Relaxed structures from a DFT study of interstitial K in MoSi2 (P6222)

They can include metastable forms and reference structures, such as a clean host or a free molecule. Learned potentials proposed many of the starting structures, and made any amorphous part.

A periodic cell (KMo24Si48, charge +1), relaxed in r2SCAN:
73
Lattice="0 -7.9397 -6.5772 0 -7.9397 6.5772 -9.1679 0 -6.5772" pbc="T T T"
K -8.115 -8.565 -11.034
Si -5.863 -8.294 -9.217
Mo -5.756 -5.898 -8.842
Si -8.039 -4.57 -8.777
Mo -7.972 -9.972 -8.651
Si -8.109 -7.169 -8.72
Si -5.744 -9.859 -7.695
Si -6.923 -13.253 -6.664
Mo -4.655 -11.853 -6.651
Si -4.615 -6.56 -6.674
Si -6.942 -5.255 -6.671
Mo -6.884 -7.914 -6.591
Mo -2.316 -7.859 -6.632
Si -6.936 -2.604 -6.633
Si -7.157 -10.801 -6.326
Si -4.361 -9.027 -6.274
Si -5.74 -15.037 -4.651
Si -5.782 -4.709 -4.597
Mo -1.294 -9.998 -4.466
Si -1.254 -7.14 -4.451
Mo -3.482 -5.927 -4.452
Si -3.497 -3.28 -4.463
Mo -5.664 -2.039 -4.508
Mo -8.081 -13.717 -4.385
Si -5.8 -12.49 -4.423
Si -3.462 -11.221 -4.439
Mo -5.771 -9.903 -4.423
Si -8.097 -8.581 -4.444
Si -5.74 -7.291 -4.436
Mo -8.068 -5.941 -4.449
Si -1.25 -4.574 -4.433
Si -8.038 -3.376 -4.436
Si -8.179 -11.277 -4.3
Si -3.377 -8.522 -4.264
Si -5.794 -3.574 -2.56
Si -3.502 -15.186 -2.264
Mo -1.202 -13.887 -2.27
Si -3.448 -12.539 -2.269
Mo -8.089 -9.902 -2.272
Si -5.712 -8.577 -2.275
Si -1.12 -8.566 -2.297
Si -8.128 -7.277 -2.277
Mo -5.739 -5.955 -2.304
Si -3.452 -4.608 -2.253
Si -1.215 -11.255 -2.244
Si -5.812 -11.204 -2.232
Mo -3.472 -9.913 -2.229
Si -3.469 -7.244 -2.207
Mo -1.231 -5.924 -2.216
Si -8.068 -4.648 -2.228
Si -1.242 -3.294 -2.247
Mo -3.521 -1.941 -2.223
Mo -6.86 -7.884 -0.228
Si -0.12 -1.312 -0.17
Si -2.351 -13.191 -0.076
Mo -4.623 -11.908 -0.099
Mo -0.09 -11.928 -0.052
Si -2.336 -10.597 -0.061
Si -4.616 -9.205 -0.091
Si -0.086 -9.203 -0.053
Mo -2.312 -7.922 -0.053
Si -4.583 -6.593 -0.127
Mo -0.052 -3.969 -0.065
Si -2.326 -2.683 -0.073
Si 0 -14.576 -0.024
Si -0.053 -6.614 -0.03
Si -2.348 -5.233 -0.044
Mo -1.222 -9.9 2.136
Si -3.507 -8.565 2.114
Si -1.183 -7.269 2.132
Mo -3.497 -5.925 2.101
Si -1.212 -4.606 2.144
Si -1.194 -8.552 4.313

A periodic cell (KMo24Si48, charge -1, atomic moments summing to 1.6 μB), relaxed in r2SCAN:
73
Lattice="0 -7.9397 -6.5772 0 -7.9397 6.5772 -9.1679 0 -6.5772" pbc="T T T"
K -8.175 -8.549 -11.092
Si -6.198 -8.115 -9.294
Mo -5.733 -5.841 -8.802
Si -8.017 -4.535 -8.777
Mo -8.028 -9.996 -8.666
Si -8.209 -7.146 -8.703
Si -5.649 -9.686 -7.984
Si -4.598 -6.598 -6.662
Si -9.166 -14.58 -6.589
Si -6.925 -13.262 -6.63
Mo -6.895 -7.932 -6.599
Mo -2.318 -7.859 -6.632
Si -6.936 -5.237 -6.646
Si -6.92 -2.594 -6.593
Si -7.035 -10.729 -6.439
Si -4.369 -9.139 -6.326
Si -5.755 -14.986 -4.682
Si -5.775 -4.685 -4.558
Mo -1.312 -10.022 -4.479
Si -5.728 -7.299 -4.454
Si -1.276 -7.121 -4.454
Si -5.795 -12.485 -4.416
Si -8.11 -11.246 -4.358
Si -3.466 -11.234 -4.43
Mo -5.746 -9.912 -4.417
Si -8.091 -8.576 -4.446
Mo -8.07 -5.948 -4.449
Mo -3.485 -5.932 -4.445
Si -1.23 -4.563 -4.42
Si -8.05 -3.373 -4.415
Si -3.478 -3.282 -4.431
Mo -5.673 -2.066 -4.402
Mo -8.068 -13.681 -4.342
Si -3.4 -8.538 -4.301
Si -5.909 -3.646 -2.452
Si -3.529 -15.216 -2.254
Mo -1.197 -13.894 -2.27
Mo -8.076 -9.905 -2.276
Si -5.689 -8.588 -2.275
Si -1.14 -8.591 -2.299
Si -8.115 -7.283 -2.276
Mo -5.739 -5.987 -2.307
Si -3.443 -4.597 -2.264
Si -3.441 -12.547 -2.245
Si -1.2 -11.256 -2.238
Si -5.798 -11.194 -2.211
Mo -3.458 -9.917 -2.221
Si -3.461 -7.262 -2.219
Mo -1.244 -5.926 -2.213
Si -8.101 -4.676 -2.212
Si -1.206 -3.297 -2.241
Mo -3.385 -1.972 -2.209
Mo -6.84 -7.907 -0.254
Si -0.127 -1.314 -0.199
Si -2.33 -13.198 -0.061
Mo -4.61 -11.89 -0.062
Si -4.617 -9.222 -0.053
Si -0.082 -9.208 -0.051
Si -4.575 -6.609 -0.141
Mo -0.037 -3.981 -0.056
Mo -4.659 -3.935 -0.099
Si -2.314 -2.721 -0.068
Mo -0.059 -11.936 -0.032
Si -2.324 -10.611 -0.046
Mo -2.319 -7.928 -0.04
Si -0.065 -6.612 -0.006
Si -2.351 -5.248 -0.045
Mo -1.192 -9.901 2.122
Si -1.186 -7.277 2.141
Mo -3.5 -5.925 2.108
Si -3.514 -8.569 2.152
Si -1.216 -4.614 2.151
Si -1.189 -8.555 4.304

A periodic cell (KMo24Si48, charge -3), relaxed in r2SCAN with forces of up to 0.23 eV/Å left:
73
Lattice="0 -7.9397 -6.5772 0 -7.9397 6.5772 -9.1679 0 -6.5772" pbc="T T T"
Si -7.931 -8.478 -10.743
Mo -7.983 -9.88 -8.675
Si -5.697 -8.548 -8.72
Si -8.043 -7.211 -8.676
Mo -5.732 -5.904 -8.73
Si -7.923 -4.564 -8.736
Si -9.125 -14.371 -6.566
Mo -9.14 -11.86 -6.556
Si -9.154 -9.155 -6.562
Si -4.558 -9.172 -6.55
Mo -2.392 -7.823 -6.582
Mo -4.594 -3.939 -6.557
Si -6.865 -2.701 -6.583
Si -6.825 -13.155 -6.536
Mo -4.563 -11.891 -6.517
Si -6.833 -10.572 -6.542
Mo -6.862 -7.873 -6.546
Si -9.154 -6.608 -6.48
Si -4.575 -6.604 -6.541
Si -6.88 -5.249 -6.506
K -9.074 -1.135 -6.417
Si -1.083 -4.841 -4.567
Si -7.969 -11.202 -4.405
Mo -5.633 -9.887 -4.434
Si -3.43 -8.565 -4.355
Si -8.025 -8.446 -4.418
Si -1.114 -7.329 -4.372
Mo -3.46 -5.907 -4.373
Si -3.54 -3.246 -4.443
Mo -5.705 -1.949 -4.353
Si -5.662 -15.165 -4.319
Mo -7.997 -13.812 -4.324
Si -5.723 -12.504 -4.337
Si -3.429 -11.204 -4.326
Si -5.695 -7.257 -4.343
Mo -7.93 -5.944 -4.261
Si -5.74 -4.589 -4.344
Si -7.989 -3.239 -4.296
Mo -1.193 -9.924 -4.141
Si -1.835 -3.591 -2.881
Mo -7.829 -9.769 -2.436
Si -3.477 -15.188 -2.155
Mo -1.137 -13.843 -2.157
Si -3.43 -12.51 -2.161
Si -5.713 -11.176 -2.185
Si -5.664 -8.533 -2.16
Si -3.457 -7.284 -2.175
Mo -5.694 -5.896 -2.154
Mo -1.162 -5.924 -2.187
Si -7.971 -4.577 -2.152
Mo -3.507 -1.929 -2.151
Si -1.189 -11.231 -2.104
Mo -3.456 -9.892 -2.112
Si -1.113 -8.507 -2.126
Si -8.01 -7.261 -2.108
Si -5.736 -3.276 -2.148
Si -3.542 -4.769 -2.038
Si -0.4 -2.982 -1.524
Si -2.362 -13.182 -0.018
Si -2.293 -10.575 0.031
Si -4.59 -9.168 0.024
Mo -2.279 -7.864 0.028
Mo -6.704 -7.772 0.105
Si -4.553 -6.583 0.052
Si -2.276 -5.252 0.09
Si -2.265 -2.685 0.102
Mo -0.027 -4.17 0.351
Mo -1.155 -9.804 2.103
Si -3.448 -8.527 2.207
Si -1.107 -7.227 2.24
Mo -3.449 -5.928 2.273
Si -1.252 -4.589 2.359
Si -1.116 -8.554 4.339

A periodic cell (KMo24Si48, charge -2, atomic moments summing to 0.8 μB), relaxed in r2SCAN with forces of up to 0.11 eV/Å left:
73
Lattice="0 -7.9397 -6.5772 0 -7.9397 6.5772 -9.1679 0 -6.5772" pbc="T T T"
K -8.211 -8.538 -11.117
Si -6.243 -8.086 -9.423
Mo -5.753 -5.838 -8.798
Si -8.018 -4.528 -8.779
Mo -8.004 -9.982 -8.673
Si -8.191 -7.119 -8.7
Si -5.649 -9.47 -8.017
Si -4.61 -6.628 -6.664
Si -9.166 -14.585 -6.594
Si -6.924 -13.267 -6.621
Mo -2.327 -7.879 -6.641
Si -6.937 -5.242 -6.628
Si -6.923 -2.602 -6.605
Si -6.976 -10.724 -6.484
Mo -6.958 -7.907 -6.549
Si -4.335 -9.259 -6.321
Si -5.784 -14.941 -4.734
Mo -1.311 -10.034 -4.478
Si -5.724 -7.297 -4.454
Si -1.291 -7.109 -4.464
Mo -3.489 -5.935 -4.452
Si -5.789 -4.655 -4.519
Si -5.814 -12.483 -4.402
Si -3.454 -11.26 -4.41
Si -8.099 -11.23 -4.38
Mo -5.741 -9.921 -4.404
Si -8.1 -8.567 -4.433
Mo -8.079 -5.934 -4.423
Si -1.233 -4.558 -4.423
Si -8.045 -3.371 -4.411
Si -3.487 -3.293 -4.446
Mo -5.689 -2.085 -4.45
Mo -8.089 -13.657 -4.341
Si -3.408 -8.542 -4.309
Si -5.796 -3.558 -2.371
Mo -8.087 -9.912 -2.281
Si -5.678 -8.58 -2.283
Si -1.131 -8.591 -2.299
Si -8.121 -7.28 -2.274
Mo -5.723 -5.961 -2.31
Si -3.444 -4.621 -2.255
Si -3.553 -15.237 -2.245
Mo -1.197 -13.899 -2.247
Si -3.438 -12.558 -2.235
Si -1.187 -11.26 -2.234
Si -5.802 -11.199 -2.207
Mo -3.45 -9.917 -2.224
Si -3.449 -7.268 -2.226
Mo -1.242 -5.934 -2.216
Si -8.05 -4.646 -2.205
Si -1.208 -3.312 -2.241
Mo -3.418 -2.019 -2.206
Mo -6.824 -7.913 -0.279
Si -0.14 -1.325 -0.212
Si -2.332 -13.204 -0.06
Mo -4.613 -11.904 -0.072
Si -2.324 -10.614 -0.05
Si -4.614 -9.22 -0.062
Si -4.561 -6.625 -0.15
Mo -0.04 -3.989 -0.055
Si -2.312 -2.76 -0.063
Mo -0.052 -11.919 -0.033
Si -0.08 -9.21 -0.042
Mo -2.321 -7.935 -0.041
Si -0.067 -6.618 0.002
Si -2.348 -5.271 -0.033
Mo -4.636 -3.99 -0.042
Mo -1.214 -9.906 2.136
Mo -3.487 -5.952 2.13
Si -3.53 -8.581 2.161
Si -1.201 -7.274 2.152
Si -1.205 -4.626 2.167
Si -1.196 -8.558 4.304

A periodic cell (KMo24Si48, atomic moments summing to 0.7 μB), relaxed in r2SCAN:
73
Lattice="0 -7.9397 -6.5772 0 -7.9397 6.5772 -9.1679 0 -6.5772" pbc="T T T"
K -8.186 -8.552 -11.076
Si -6.191 -8.131 -9.28
Mo -5.736 -5.849 -8.811
Si -8.019 -4.546 -8.789
Mo -8.023 -9.99 -8.671
Si -8.198 -7.139 -8.703
Si -5.649 -9.689 -7.958
Si -6.92 -13.233 -6.651
Mo -4.654 -11.864 -6.663
Si -4.605 -6.596 -6.664
Si -6.937 -5.241 -6.652
Mo -6.897 -7.933 -6.6
Mo -2.312 -7.859 -6.62
Si -6.922 -2.597 -6.6
Si -7.043 -10.722 -6.436
Si -4.363 -9.14 -6.311
Si -5.726 -15.02 -4.675
Si -5.777 -4.694 -4.561
Mo -1.311 -10.018 -4.47
Si -5.732 -7.301 -4.451
Si -1.284 -7.13 -4.452
Mo -8.062 -13.708 -4.388
Si -5.786 -12.487 -4.422
Si -8.113 -11.254 -4.361
Si -3.46 -11.233 -4.425
Mo -5.759 -9.914 -4.413
Si -8.09 -8.579 -4.444
Mo -8.064 -5.95 -4.446
Mo -3.486 -5.934 -4.444
Si -1.228 -4.564 -4.429
Si -8.044 -3.376 -4.422
Si -3.484 -3.278 -4.437
Mo -5.686 -2.042 -4.425
Si -3.402 -8.537 -4.291
Si -5.892 -3.631 -2.466
Si -3.526 -15.218 -2.253
Mo -1.199 -13.897 -2.265
Mo -8.072 -9.906 -2.271
Si -5.7 -8.583 -2.266
Si -1.143 -8.592 -2.293
Si -8.117 -7.285 -2.274
Mo -5.745 -5.982 -2.296
Si -3.442 -4.598 -2.261
Si -3.445 -12.547 -2.245
Si -1.207 -11.258 -2.236
Si -5.8 -11.199 -2.215
Mo -3.467 -9.914 -2.218
Si -3.463 -7.259 -2.216
Mo -1.229 -5.931 -2.222
Si -8.102 -4.67 -2.219
Si -1.208 -3.3 -2.243
Mo -3.393 -1.976 -2.216
Mo -6.854 -7.888 -0.223
Si -0.131 -1.32 -0.193
Si -2.336 -13.197 -0.063
Mo -4.615 -11.893 -0.063
Si -4.618 -9.218 -0.056
Si -4.567 -6.601 -0.137
Mo -0.036 -3.982 -0.057
Si -2.312 -2.715 -0.066
Si -0.002 -14.574 -0.025
Mo -0.062 -11.925 -0.041
Si -2.326 -10.608 -0.047
Si -0.084 -9.207 -0.049
Mo -2.321 -7.925 -0.044
Si -0.063 -6.613 -0.004
Si -2.346 -5.242 -0.045
Mo -1.193 -9.904 2.123
Si -1.184 -7.279 2.142
Mo -3.493 -5.925 2.105
Si -3.507 -8.569 2.152
Si -1.212 -4.615 2.152
Si -1.189 -8.558 4.306

A periodic cell (KMo24Si48, charge -2, atomic moments summing to 0.8 μB), relaxed in r2SCAN with forces of up to 0.16 eV/Å left:
73
Lattice="0 -7.9397 -6.5772 0 -7.9397 6.5772 -9.1679 0 -6.5772" pbc="T T T"
Si -7.939 -8.481 -10.759
Mo -7.967 -9.876 -8.672
Si -5.678 -8.539 -8.698
Si -8.024 -7.211 -8.673
Mo -5.724 -5.902 -8.72
Si -7.997 -4.521 -8.696
Si -9.099 -14.394 -6.575
Mo -9.112 -11.86 -6.558
Mo -2.403 -7.804 -6.564
Mo -4.594 -3.93 -6.551
Si -6.84 -2.672 -6.582
Si -6.816 -13.151 -6.529
Mo -4.56 -11.881 -6.487
Si -6.824 -10.567 -6.53
Si -9.136 -9.158 -6.535
Si -4.549 -9.171 -6.535
Mo -6.849 -7.867 -6.532
Si -9.143 -6.582 -6.492
Si -4.569 -6.584 -6.521
Si -6.888 -5.229 -6.517
K -9.099 -1.182 -6.454
Si -0.991 -4.982 -4.641
Si -3.575 -3.054 -4.556
Si -7.968 -11.21 -4.386
Mo -5.64 -9.88 -4.404
Si -8 -8.467 -4.39
Si -1.106 -7.375 -4.355
Si -5.656 -15.166 -4.304
Mo -7.967 -13.822 -4.314
Si -5.724 -12.506 -4.32
Si -3.422 -11.207 -4.292
Si -3.429 -8.562 -4.349
Si -5.677 -7.25 -4.338
Mo -7.935 -5.928 -4.27
Mo -3.424 -5.892 -4.335
Si -5.729 -4.574 -4.338
Si -7.998 -3.24 -4.326
Mo -5.697 -1.934 -4.337
Mo -1.181 -9.929 -4.149
Si -2.074 -3.833 -3.144
Mo -7.897 -9.796 -2.413
Mo -1.128 -13.823 -2.152
Si -3.422 -12.508 -2.155
Si -5.737 -11.184 -2.184
Si -5.683 -8.541 -2.155
Si -3.445 -7.322 -2.164
Mo -1.153 -5.956 -2.17
Mo -5.684 -5.901 -2.151
Si -7.951 -4.566 -2.155
Si -3.471 -15.17 -2.135
Si -1.174 -11.238 -2.114
Mo -3.448 -9.892 -2.107
Si -1.09 -8.526 -2.108
Si -8.014 -7.266 -2.111
Si -5.705 -3.272 -2.136
Mo -3.431 -1.927 -2.136
Si -3.546 -4.88 -1.893
Si -0.76 -2.882 -1.721
Si -2.368 -13.184 -0.022
Si -2.24 -10.546 0.018
Si -4.582 -9.155 0.022
Mo -2.265 -7.874 0.049
Mo -6.709 -7.781 0.11
Si -4.548 -6.595 0.078
Si -2.247 -5.268 0.12
Si -2.286 -2.694 0.144
Mo -0.051 -4.124 0.232
Mo -1.14 -9.8 2.158
Si -3.424 -8.485 2.244
Si -1.086 -7.219 2.236
Mo -3.425 -5.919 2.276
Si -1.184 -4.589 2.324
Si -1.12 -8.472 4.339

A periodic cell (KMo24Si48, charge +1), relaxed in HSE06:
73
Lattice="0 -7.9397 -6.5772 0 -7.9397 6.5772 -9.1679 0 -6.5772" pbc="T T T"
K -8.119 -8.561 -11.032
Si -5.857 -8.299 -9.221
Mo -5.758 -5.903 -8.843
Si -8.04 -4.569 -8.78
Si -8.109 -7.173 -8.725
Mo -7.963 -9.969 -8.648
Si -5.742 -9.857 -7.694
Si -6.923 -13.253 -6.67
Si -4.617 -6.561 -6.676
Si -6.942 -5.256 -6.671
Mo -4.655 -11.851 -6.649
Mo -6.884 -7.91 -6.587
Mo -2.315 -7.857 -6.635
Si -6.936 -2.602 -6.634
Si -7.154 -10.808 -6.33
Si -4.363 -9.026 -6.274
Si -5.75 -15.043 -4.652
Si -5.78 -4.706 -4.598
Mo -1.299 -10 -4.458
Si -1.248 -7.141 -4.452
Mo -3.478 -5.93 -4.452
Si -3.499 -3.281 -4.465
Mo -5.665 -2.039 -4.51
Mo -8.08 -13.711 -4.387
Si -5.801 -12.492 -4.42
Si -3.463 -11.218 -4.435
Mo -5.768 -9.902 -4.42
Si -8.095 -8.579 -4.443
Si -5.74 -7.287 -4.435
Mo -8.069 -5.932 -4.446
Si -1.246 -4.575 -4.435
Si -8.041 -3.364 -4.443
Si -8.179 -11.275 -4.299
Si -3.375 -8.527 -4.261
Si -5.792 -3.573 -2.559
Si -3.502 -15.188 -2.263
Mo -1.204 -13.889 -2.274
Si -3.454 -12.542 -2.27
Mo -8.089 -9.901 -2.268
Si -5.713 -8.575 -2.277
Si -1.122 -8.564 -2.297
Si -8.125 -7.276 -2.277
Mo -5.733 -5.952 -2.304
Si -3.451 -4.609 -2.253
Si -1.22 -11.258 -2.242
Si -5.812 -11.206 -2.232
Mo -3.476 -9.913 -2.223
Si -3.465 -7.245 -2.205
Mo -1.234 -5.927 -2.215
Si -8.068 -4.642 -2.228
Si -1.24 -3.295 -2.248
Mo -3.521 -1.941 -2.224
Mo -6.859 -7.88 -0.232
Si -0.115 -1.308 -0.16
Si -2.349 -13.196 -0.076
Mo -4.623 -11.913 -0.101
Mo -0.09 -11.93 -0.056
Si -2.336 -10.598 -0.061
Si -4.616 -9.206 -0.092
Si -0.083 -9.204 -0.053
Mo -2.309 -7.925 -0.053
Si -4.584 -6.596 -0.127
Mo -0.051 -3.969 -0.069
Si -2.327 -2.684 -0.069
Si -0.005 -14.572 -0.023
Si -0.055 -6.611 -0.03
Si -2.346 -5.235 -0.043
Mo -1.22 -9.9 2.137
Si -3.505 -8.567 2.11
Si -1.184 -7.269 2.131
Mo -3.505 -5.926 2.098
Si -1.214 -4.605 2.143
Si -1.195 -8.552 4.314

A periodic cell (KMo24Si48, net moment 1 μB), relaxed in HSE06 with forces of up to 0.27 eV/Å left:
73
Lattice="0 -7.9397 -6.5772 0 -7.9397 6.5772 -9.1679 0 -6.5772" pbc="T T T"
K -8.19 -8.551 -11.071
Si -6.189 -8.136 -9.284
Mo -5.741 -5.854 -8.812
Si -8.021 -4.546 -8.792
Mo -8.014 -9.99 -8.666
Si -8.201 -7.141 -8.714
Si -5.645 -9.684 -7.956
Si -6.918 -13.232 -6.655
Si -4.606 -6.596 -6.666
Si -6.938 -5.24 -6.653
Mo -6.898 -7.93 -6.598
Mo -2.315 -7.852 -6.623
Si -6.921 -2.593 -6.602
Si -7.041 -10.724 -6.435
Si -4.363 -9.139 -6.308
Si -5.734 -15.031 -4.678
Si -5.776 -4.692 -4.566
Mo -1.321 -10.021 -4.462
Si -1.272 -7.133 -4.452
Mo -8.06 -13.689 -4.389
Si -5.786 -12.488 -4.424
Si -8.113 -11.25 -4.361
Si -3.461 -11.234 -4.422
Mo -5.754 -9.91 -4.411
Si -8.09 -8.577 -4.442
Si -5.732 -7.297 -4.449
Mo -8.068 -5.941 -4.446
Mo -3.481 -5.94 -4.442
Si -1.225 -4.565 -4.43
Si -8.047 -3.363 -4.426
Si -3.486 -3.279 -4.439
Mo -5.682 -2.045 -4.431
Si -3.398 -8.542 -4.288
Si -5.885 -3.629 -2.469
Si -3.532 -15.221 -2.253
Mo -1.201 -13.901 -2.264
Mo -8.079 -9.907 -2.265
Si -5.702 -8.579 -2.266
Si -1.144 -8.595 -2.293
Si -8.113 -7.284 -2.272
Mo -5.738 -5.973 -2.302
Si -3.442 -4.598 -2.261
Si -3.449 -12.552 -2.247
Si -1.209 -11.26 -2.234
Si -5.801 -11.2 -2.218
Mo -3.472 -9.917 -2.213
Si -3.462 -7.262 -2.213
Mo -1.236 -5.936 -2.22
Si -8.101 -4.667 -2.219
Si -1.209 -3.3 -2.243
Mo -3.39 -1.977 -2.212
Mo -6.851 -7.888 -0.23
Si -0.127 -1.316 -0.179
Si -2.335 -13.201 -0.062
Mo -4.614 -11.898 -0.07
Si -4.616 -9.218 -0.058
Si -4.57 -6.6 -0.139
Mo -0.032 -3.983 -0.063
Mo -4.65 -3.925 -0.088
Si -2.31 -2.717 -0.06
Si 0 -14.573 -0.02
Mo -0.065 -11.928 -0.043
Si -2.327 -10.608 -0.047
Si -0.082 -9.21 -0.049
Mo -2.317 -7.925 -0.042
Si -0.063 -6.612 -0.005
Si -2.345 -5.243 -0.042
Mo -1.194 -9.902 2.125
Si -1.187 -7.278 2.142
Mo -3.499 -5.932 2.104
Si -3.51 -8.571 2.152
Si -1.214 -4.615 2.153
Si -1.191 -8.558 4.31

A periodic cell (KMo24Si48, charge -1, net moment 2 μB), relaxed in HSE06:
73
Lattice="0 -7.9397 -6.5772 0 -7.9397 6.5772 -9.1679 0 -6.5772" pbc="T T T"
K -8.174 -8.545 -11.097
Si -6.189 -8.115 -9.307
Mo -5.735 -5.845 -8.799
Si -8.017 -4.527 -8.773
Mo -8.019 -9.991 -8.669
Si -8.209 -7.144 -8.714
Si -5.648 -9.673 -7.984
Si -4.598 -6.598 -6.664
Si -9.165 -14.583 -6.58
Si -6.928 -13.274 -6.624
Mo -6.9 -7.931 -6.594
Mo -2.319 -7.859 -6.638
Si -6.936 -5.238 -6.645
Si -6.919 -2.592 -6.6
Si -7.029 -10.735 -6.441
Si -4.371 -9.136 -6.323
Si -5.777 -14.982 -4.696
Si -5.771 -4.682 -4.557
Mo -1.311 -10.021 -4.471
Si -5.726 -7.297 -4.453
Si -1.266 -7.121 -4.456
Si -5.804 -12.486 -4.412
Si -8.112 -11.241 -4.354
Si -3.465 -11.235 -4.424
Mo -5.743 -9.909 -4.416
Si -8.092 -8.575 -4.445
Mo -8.069 -5.942 -4.447
Mo -3.477 -5.935 -4.447
Si -1.227 -4.562 -4.419
Si -8.048 -3.365 -4.425
Si -3.485 -3.281 -4.43
Mo -5.678 -2.065 -4.407
Mo -8.076 -13.662 -4.321
Si -3.393 -8.543 -4.298
Si -5.893 -3.645 -2.446
Si -3.539 -15.221 -2.256
Mo -1.2 -13.896 -2.271
Mo -8.083 -9.909 -2.278
Si -5.687 -8.589 -2.281
Si -1.144 -8.59 -2.298
Si -8.113 -7.285 -2.276
Mo -5.732 -5.982 -2.316
Si -3.444 -4.599 -2.261
Si -3.446 -12.551 -2.245
Si -1.202 -11.259 -2.235
Si -5.797 -11.195 -2.212
Mo -3.455 -9.918 -2.219
Si -3.456 -7.261 -2.217
Mo -1.249 -5.932 -2.206
Si -8.098 -4.674 -2.209
Si -1.208 -3.297 -2.242
Mo -3.388 -1.974 -2.206
Mo -6.821 -7.916 -0.275
Si -0.121 -1.308 -0.194
Si -2.328 -13.205 -0.061
Mo -4.61 -11.893 -0.063
Si -4.613 -9.222 -0.06
Si -0.081 -9.209 -0.05
Si -4.578 -6.613 -0.145
Mo -0.036 -3.981 -0.057
Mo -4.657 -3.938 -0.092
Si -2.314 -2.725 -0.061
Mo -0.056 -11.936 -0.034
Si -2.327 -10.612 -0.045
Mo -2.317 -7.93 -0.039
Si -0.065 -6.61 -0.005
Si -2.352 -5.251 -0.041
Mo -1.201 -9.901 2.12
Si -3.52 -8.57 2.149
Si -1.191 -7.277 2.141
Mo -3.505 -5.928 2.107
Si -1.218 -4.615 2.153
Si -1.196 -8.556 4.306

A periodic cell (KMo24Si48, charge -1), relaxed in HSE06 with forces of up to 0.10 eV/Å left:
73
Lattice="0 -7.9397 -6.5772 0 -7.9397 6.5772 -9.1679 0 -6.5772" pbc="T T T"
K -8.222 -8.542 -11.082
Si -6.258 -8.109 -9.359
Mo -5.755 -5.848 -8.816
Si -8.021 -4.539 -8.8
Mo -8.004 -9.993 -8.672
Si -8.19 -7.097 -8.72
Si -5.635 -9.513 -8.007
Si -6.915 -13.225 -6.653
Si -4.612 -6.609 -6.673
Mo -6.942 -7.91 -6.556
Mo -2.321 -7.861 -6.624
Si -6.939 -5.246 -6.635
Si -6.922 -2.601 -6.609
Si -6.988 -10.71 -6.476
Si -4.36 -9.202 -6.304
Si -5.719 -15.052 -4.701
Mo -1.318 -10.03 -4.467
Si -5.725 -7.299 -4.45
Si -1.292 -7.122 -4.46
Si -5.785 -4.665 -4.529
Si -3.489 -3.286 -4.451
Mo -5.694 -2.053 -4.466
Mo -8.079 -13.681 -4.406
Si -5.8 -12.5 -4.425
Si -3.455 -11.254 -4.408
Si -8.102 -11.239 -4.384
Mo -5.751 -9.921 -4.401
Si -8.095 -8.568 -4.436
Mo -8.076 -5.935 -4.425
Mo -3.487 -5.94 -4.442
Si -1.223 -4.561 -4.431
Si -8.039 -3.366 -4.427
Si -3.404 -8.548 -4.293
Si -5.822 -3.567 -2.393
Mo -8.081 -9.908 -2.272
Si -5.699 -8.575 -2.269
Si -1.136 -8.593 -2.289
Si -8.118 -7.281 -2.272
Mo -5.731 -5.96 -2.302
Si -3.443 -4.616 -2.256
Si -3.545 -15.237 -2.245
Mo -1.198 -13.904 -2.248
Si -3.441 -12.558 -2.24
Si -1.195 -11.26 -2.235
Si -5.802 -11.207 -2.217
Mo -3.465 -9.916 -2.214
Si -3.458 -7.267 -2.217
Mo -1.231 -5.939 -2.224
Si -8.07 -4.646 -2.215
Si -1.21 -3.311 -2.24
Mo -3.404 -2.018 -2.207
Mo -6.85 -7.888 -0.234
Si -0.137 -1.324 -0.192
Si -2.336 -13.208 -0.059
Mo -4.616 -11.91 -0.075
Si -2.323 -10.614 -0.052
Si -4.613 -9.208 -0.065
Si -4.562 -6.593 -0.143
Mo -0.033 -3.989 -0.06
Si -2.319 -2.752 -0.053
Si -0.006 -14.575 -0.027
Mo -0.061 -11.91 -0.046
Si -0.08 -9.213 -0.043
Mo -2.321 -7.928 -0.046
Si -0.06 -6.617 0
Si -2.34 -5.264 -0.034
Mo -4.633 -3.982 -0.045
Mo -1.205 -9.906 2.134
Si -1.198 -7.275 2.148
Mo -3.48 -5.956 2.125
Si -3.514 -8.581 2.165
Si -1.201 -4.625 2.164
Si -1.194 -8.561 4.31
